Computed values

HISS+SOC predicts that ZrNiSi (space group P$\bar{6}$2m) has a density of states within about 0.2 eV of the Fermi energy of 0.276 states/eV per atom.
r²SCAN+D3(BJ) predicts that C$_{10}$H$_{6}$O$_{6}$ (space group C2/c) (under 3 GPa) has an average volume per atom of 9 A^3/atom. Experiment gives C10H6O6 (C2/c) at ambient pressure a volume of 10.47 Å³/atom (296 K, diffraction).
SevenNet-0 (machine-learned potential) gives HfCuGa (space group Pnma) a Hill-averaged shear modulus G$_{H}$ of 30.86 GPa, a Young's modulus E in the Hill approximation of 85.89 GPa, a polycrystalline Poisson's ratio ν (Hill average) of 0.392, a polycrystalline longitudinal sound velocity of 4.033 km/s, a shear sound speed (polycrystalline) of 1.702 km/s and an elastic Debye temperature θ$_{D}$ of 226.4 K.
SevenNet-l3i5 (machine-learned potential) gives PbSn$_{4}$Se$_{5}$ (space group C2/m) a lowest optical phonon frequency at Γ (imaginary shown as negative) of -35.89 1/cm.
LDA+SOC gives Ta2Mn3Al (space group P4/mmm) (-3.6% biaxial strain in the (110) plane, other dimensions held) a density of states within about 0.2 eV of the Fermi energy of 1.068 states/eV per atom, a maximum spin magnetic moment on a single atom of 0.527 μB and a largest absolute orbital contribution to an atom's magnetic moment of 0.028 μB.
PET-MAD-S 1.6 (machine-learned potential) gives Rh$_{8}$Cu (space group I4/mmm) (under 8 GPa) an average volume per atom of 13 A^3/atom.
HSE06 predicts that CaGa$_{2}$Po$_{4}$ (space group I422) (remark: doubtful: it includes the strain energy of another functional's geometry) has a formation energy from the elements of -0.6 eV atom⁻¹.
vdW-DF3-opt1 gives WZrS$_{4}$ (space group Cmm2) a formation energy from the elements of -1.2 eV atom⁻¹.